Calculated properties

trigonal MgGe2ZrO5 [P3m1], +1.5% biaxial strain in the (0001) plane | rVV10 | hole mass (harmonic mean over directions) 4.441 m_e | energy relative to the unstrained cell 5.037 meV/atom | mean in-plane stress, positive in tension 3.434 GPa
InAlO3 [R3c], +1.5% biaxial strain in the (0001) plane | PBE | strain normal to the (0001) plane -0.986 %
monoclinic SiGe5N8 [Pm], +2.25% shear strain between [010] and [001] | PET-MAD-S 1.6+D3(BJ) (machine-learned potential) | energy relative to the unstrained cell 1.435 meV/atom | shear stress 1.730 GPa
monoclinic Pb3Se2Te [C2/c] | r2SCAN | volume 31 Å³/atom
cubic Al2Ni [Fm-3m], on the lattice of AuAl2 | SevenNet-0 (machine-learned potential) | shear modulus (Hill average) 25.34 GPa | Young's modulus (Hill average) 63.41 GPa | elastic constant C11 71.89 GPa | elastic constant C12 27.82 GPa | elastic constant C44 27.81 GPa | Poisson's ratio (Hill average) 0.251
tetragonal WTiLi2O6 [P4/mmm] | r2SCAN | formation energy -2.6 eV/atom
Ba2TiTaO6 [P4/mmm] | r2SCAN | volume 13 Å³/atom
rutile chromium(IV) oxide, +0.5% uniaxial strain along [001] | PBEsol | mean transverse strain -0.162 %
tetragonal Al4PbCaS8 [P422] | PBE | formation energy -1.2 eV/atom
rhombohedral TiSnY2O6 [R32] | PBEsol | hole mass (harmonic mean over directions) 2.484 m_e
Mo2F5 [C2/c], on the lattice of Cr2F5 | PBEsol | density of states within about 0.4 eV of the Fermi level 0.171 states/eV per atom | spin polarisation near the Fermi level 8.37 %
orthorhombic Mn2Nb2TaSc [Imm2] | PBE (remark: doubtful: it includes the strain energy of another functional's geometry) | formation energy 0.0 eV/atom
orthorhombic Ti3TaSi4 [Pmmm] | LDA (remark: doubtful: it includes the strain energy of another functional's geometry) | formation energy -0.5 eV/atom
hexagonal SnGe [P6_3/mmc] | PBEsol (remark: doubtful: it relaxed to a cell whose proportions differ from the given one's by over 8%) | formation energy 0.1 eV/atom
L10 iron palladium [P4/mmm], at 1.5 GPa | WC | net magnetic moment 1.7 μB/atom; vs experiment: Fe0.5Pd0.5 (alloy, Fm-3m) at ambient pressure: saturation moment per atom = 1.586 μB
tetragonal lithium metathioborate [I-42d] | PBE | volume 15 Å³/atom